{"formula": "rock-salt titanium mononitride", "case": "+0.75% uniaxial strain parallel to [111]", "xc": "GFN1-xTB (tight binding)", "cell volume per atom [Å3/atom]": 9.2, "measured": "unstrained TiN (Fm-3m): volume = 9.49 Å³/atom (diffraction)"}
{"formula": "GaInNAs", "sg": "P3m1, No. 156", "xc": "DFT (r2SCAN)", "cell volume per atom [Å3/atom]": 19.0}
{"formula": "CoIrRuNb", "sg": "Pmmm, No. 47", "xc": "MACE-MPA-0 (machine-learned potential)", "cell volume per atom [Å3/atom]": 14.1}
{"formula": "Al2Ta", "sg": "Fm-3m, No. 225", "xc": "DFT (r2SCAN)", "cell volume per atom [Å3/atom]": 20.2}
{"formula": "SnMgAs2", "sg": "P3m1, No. 156", "xc": "DFT (PBE)", "cell volume per atom [Å3/atom]": 28.7}
{"formula": "Si7C3", "sg": "R3m, No. 160", "case": "biaxial ε∥ = -1.5%, (0001) plane", "xc": "PET-OMAD-S (machine-learned potential)", "cell volume per atom [Å3/atom]": 13.2}
{"formula": "CaCu5-type Cu5Y", "xc": "DFT (PBE)", "cell volume per atom [Å3/atom]": 15.1, "measured": "volume = 14.81 Å³/atom (diffraction)"}
{"formula": "MgCd2Zn2S5", "sg": "R3m", "case": "at 2 GPa", "xc": "PET-OMat-S (machine-learned potential)", "cell volume per atom [Å3/atom]": 22.4}
{"formula": "Cd4Te3Se", "sg": "P-43m, No. 215", "case": "biaxial ε∥ = +0.5%, (111) plane", "xc": "SevenNet-l3i5 (machine-learned potential)", "cell volume per atom [Å3/atom]": 35.0}
{"formula": "TaFeLaCsO6", "sg": "F-43m, No. 216", "xc": "DFT (PBEsol)", "cell volume per atom [Å3/atom]": 13.0}
{"formula": "tetragonal hafnium dioxide", "xc": "DFT (PBE)", "cell volume per atom [Å3/atom]": 11.2, "measured": "HfO2 (P21/c): volume = 11.53 Å³/atom (diffraction)"}
{"formula": "TaZrN2", "sg": "P4/mmm", "xc": "DFT (PBEsol)", "cell volume per atom [Å3/atom]": 11.0}
{"formula": "Nb2LiKO6", "sg": "R32, No. 155", "case": "12 GPa", "xc": "MS2", "cell volume per atom [Å3/atom]": 11.1}
{"formula": "Nb2TaN3", "sg": "P-6m2, No. 187", "xc": "PET-OMAD-S (machine-learned potential)", "cell volume per atom [Å3/atom]": 10.7}
{"formula": "W2Ta3C5", "sg": "I4/mmm, No. 139", "case": "biaxial ε∥ = +0.8%, (001) plane", "xc": "PET-OMAD-S (machine-learned potential)", "cell volume per atom [Å3/atom]": 10.8}
{"formula": "VHfN2", "sg": "P4/mmm, No. 123", "case": "spin polarization neglected", "xc": "DFT (PBEsol)", "cell volume per atom [Å3/atom]": 10.1}